{"formula": "Ni2Ta9S6", "sg": "#189", "xc": "r2SCAN", "formation energy [eV per atom]": -0.84}
{"formula": "PbTe0.886Se0.114", "sg": "Fm-3m", "case": "random alloy", "xc": "r²SCAN+rVV10", "formation energy [eV per atom]": -0.50}
{"formula": "SnxTi1−xO2 (x = 0.381)", "sg": "#136", "case": "disordered solid solution", "xc": "r2SCAN", "formation energy [eV per atom]": -2.74}
{"formula": "La0.75Sc0.25VO4", "sg": "I41/amd", "case": "random alloy", "xc": "r2SCAN", "formation energy [eV per atom]": -3.23}
{"formula": "KBiHg2Br8", "sg": "#2", "xc": "r²SCAN+rVV10", "formation energy [eV per atom]": -0.84}
{"formula": "Ag2Ga2Te3Se", "sg": "#5", "xc": "r²SCAN+rVV10", "formation energy [eV per atom]": -0.35}
{"formula": "LaSc0.25Pd0.75O3", "sg": "Pnma", "case": "random alloy", "xc": "r2SCAN", "formation energy [eV per atom]": -2.56}
{"formula": "GeNbTe", "sg": "P4/nmm", "xc": "r²SCAN+rVV10", "formation energy [eV per atom]": -0.44}
{"formula": "pyrochlore Mn2In2O7", "xc": "r²SCAN+U", "formation energy [eV per atom]": -1.91}
{"formula": "nickel antimony sulfide (NiSbS)", "sg": "#198", "xc": "r2SCAN", "formation energy [eV per atom]": -0.35}
{"formula": "Gd2Ti0.75Sn1.25O7", "sg": "#227", "case": "disordered solid solution", "xc": "r2SCAN", "formation energy [eV per atom]": -3.09}
{"formula": "PbInBr2Cl", "sg": "#63", "xc": "r²SCAN+rVV10", "formation energy [eV per atom]": -1.02}
{"formula": "orthorhombic Cu3AsS4", "xc": "r2SCAN", "formation energy [eV per atom]": -0.28, "expt.": "formation enthalpy -172.2 kJ/mol (powder, 298 K, EMF)"}
{"formula": "AgAl(S1−xSex)2 (x = 0.75)", "sg": "#122", "case": "disordered solid solution", "xc": "r2SCAN", "formation energy [eV per atom]": -0.78}
{"formula": "delafossite YCuO2", "sg": "#166", "xc": "r2SCAN", "formation energy [eV per atom]": -2.59}
{"formula": "GdVxAl1−xO3 (x = 0.5)", "sg": "#62", "case": "disordered solid solution", "xc": "r²SCAN+U", "formation energy [eV per atom]": -3.44}